BN in Fmm2 (under biaxial strain of -2% in the (010) plane) was studied in DFT-HSE06, where its theoretical minimum direct band gap equals 6.110 eV. Measurements on BN (hexagonal (h-BN), P63/mmc) find a smallest direct gap of 6.4 eV (film, 300 K, photocurrent spectroscopy).

Sr2AgCuSe4 in C2/m was studied in HSE12, where its theoretical minimum direct band gap equals 1.254 eV.

LuBiV2O8 in I-4 was studied in r2SCAN-L, where its theoretical minimum direct band gap equals 2.467 eV.

Within DFT (LDA), 3R-MoSe2 is found to have a theoretical minimum direct band gap of 1.478 eV. Experiment gives MoSe2 (P63/mmc) a smallest direct gap of 1.55 eV (single crystal, 300 K, A exciton transition energy, exciton binding not added, piezoreflectance).

BaSeBr in Immm (-4.5% uniaxial strain along [010], other dimensions held) was studied in B3PW91, where its theoretical minimum direct band gap equals 3.128 eV.

rock salt NaF in Fm-3m (under biaxial strain of +1.5% in the (111) plane) was studied in HSEsol, where its theoretical minimum direct band gap equals 8.391 eV. Experiment gives unstrained NaF (Fm-3m) a band gap of 11.5 eV.

Rb2PbZnF6 in Fm-3m was studied in DD-r2SCANH, where its theoretical minimum direct band gap equals 8.557 eV.

Al4TiSnO10 in Amm2 was studied in DFT-HSE06, where its theoretical minimum direct band gap equals 5.213 eV.

LiPbNO in R3m (same cell size and shape as LiGeNO) was studied in r2SCANh, where its theoretical minimum direct band gap equals 0.973 eV.

rhombohedral KNbO3 in R3m (+3% uniaxial strain along [11-20]) was studied in r2SCAN+rVV10, where its theoretical minimum direct band gap equals 3.578 eV.

CaAl2Se4 in I422 was studied in DFT-HSE06, where its theoretical minimum direct band gap equals 3.838 eV.

spinel CdIn2O4 in Fd-3m was studied in LDA (VWN), where its theoretical minimum direct band gap equals 0.999 eV.